At the RPBE against the same mixture relaxed again level, Ag17In9 [Cm] (compare: mixture) shows a RPBE formation energy with respect to the mixture of competing phases of 4 meV atom⁻¹.
At the DFT-r2SCAN level, Al35GeAs36 [P-3m1] shows a magnetization M of 0.0 μB per atom.
According to DFT-r2SCAN, CuNi7S16 [R-3] has a modulus of rigidity (G) of 66 GPa and a Young's modulus of 160 GPa.
At the DFT-r2SCAN level, ZnGa3ON3 [P1] shows an incompressibility of 180 GPa.
According to PET-MAD corrected by r²SCAN, by heating in classical dynamics, Sr2LaSbO6 [P21/c] (temperature: 1600) has a temperature of the first symmetry change of the time-averaged structure in molecular dynamics with a DFT-corrected potential of 1050 K.
According to DFT-r2SCAN, LaPd5 [P6/mmm] has a mean atomic volume of 18 A^3/atom. As measured, LaPd5 (P6/mmm) has a volume of 17.97 Å³/atom (diffraction).
According to DFT-r2SCAN, YCu2Zn9 [I41/amd] has a mean atomic volume of 15 A^3/atom.
At the DFT-r2SCAN level, Y36NbW5O72 [P-1] shows an E_f of -3.6 eV per atom.
At the r²SCAN+rVV10 level, NaTlO2 [R-3m] shows a density of 8.14 g/cm3, a ΔE vs. competing phases of -162 meV atom⁻¹ and a cohesive energy of 3.56 eV per atom.
According to DFT-HSE06, monoclinic Ga2S3 has a calculated band-gap energy of 3.0 eV. When it is measured, the band gap is 3.4 eV.
At the DFT-r2SCAN level, Ni4Ga3Ge [R3] shows an incompressibility of 164 GPa.
At the DFT-r2SCAN level, Ti4PdZn [P4/mmm] shows a magnetization M of 0.0 μB per atom.
According to r²SCAN+U, calcium ferrite-type NaV2O4 has a magnetization M of 0.4 μB per atom.
According to DFT-r2SCAN, Nb2SiC [P63/mmc] (no spin) has a density of 6.74 g/cm3, a cohesive energy of 6.90 eV per atom and an electronic density of states at the Fermi level N(EF) of 0.301 per eV per atom.
At the r²SCAN+rVV10 level, GaO(CH4N2)(CH4PO3N2)(CH5PO3N2)2(OH)2 [P1] (remark: the magnetic order is undecided) shows a magnetization M of 0.0 μB per atom.
According to r²SCAN+rVV10, a (105) slab of stannite Ag2CdGeSe4 (remark: perhaps lowered by a distortion) has a specific surface energy of 0.5 J m⁻².
According to DFT-r2SCAN, half-Heusler ScRhTe has a calculated minimum direct energy gap of 0.84 eV.
At the HSEsol level, ordered AgIn0.125Ga0.875TeS [P1] shows an E_f of -0.5 eV per atom.
At the DFT-r2SCAN level, HoCuGe [P63mc] shows an incompressibility of 97 GPa.
According to DFT-r2SCAN, the (120) surface of Cd3ZnO4 [Pmn21] has a specific surface energy of 1.0 J m⁻².
At the DFT-r2SCAN level, TiCo5 [Cmmm] shows a mean atomic volume of 11 A^3/atom.
At the DFT-PBEsol level, TiCrAs [P-62m] shows a modulus of rigidity (G) of 101 GPa and a Young's modulus of 258 GPa.
According to DFT-r2SCAN, Rb3ScV2O8 [P-3m1] has a magnetization M of 0.0 μB per atom.
According to DFT-r2SCAN, a dilute Nb impurity in Zr3AlC [Cmcm] has a solution energy of Nb relative to its pure element of 0.32 eV, a heat of solution of niobium at its solubility limit of 0.32 eV and a Nb impurity relaxation volume Ω_rel of -5.4 Å3.
According to G0W0 from r²SCAN, Ga2Si2O7 [P21/c] has a calculated electronic energy gap Eg in the G0W0 approximation of 7.15 eV.
According to r²SCAN+rVV10, a (100) slab of KRhCd3 [Imma] has a specific surface energy of 0.8 J m⁻².
At the DFT-r2SCAN level, a dilute Au impurity in Hf8C4N [R-3m] shows a solution energy of Au relative to its pure element of 1.98 eV, a heat of solution of gold at its solubility limit of 3.38 eV and an Au impurity relaxation volume Ω_rel of -1.8 Å3.
According to DFT-r2SCAN, Ba3Tc2O8 [R-3m] has an incompressibility of 75 GPa.
According to DFT-r2SCAN, the (011) surface of Ca2CdP2 [Cmc21] (remark: may be polar) has a specific surface energy of 0.9 J m⁻².
According to DFT-r2SCAN, CuAu II has a modulus of rigidity (G) of 37 GPa and a Young's modulus of 103 GPa. When CuAu (fcc, Fm-3m) is measured, the Young's modulus is 102.97 GPa (polycrystal).
At the DFT-r2SCAN level, a neutral Al vacancy in TbAg8Al4 [I4/mmm] (remark: 4f moments left out) shows a change in total supercell magnetisation on introducing a vacancy of 0.00 μB.
According to RPA on RPBE's orbitals, for r²SCAN's lowest face, ScTaC2 [R-3m] has a γ_RPA of 1.87 J m⁻².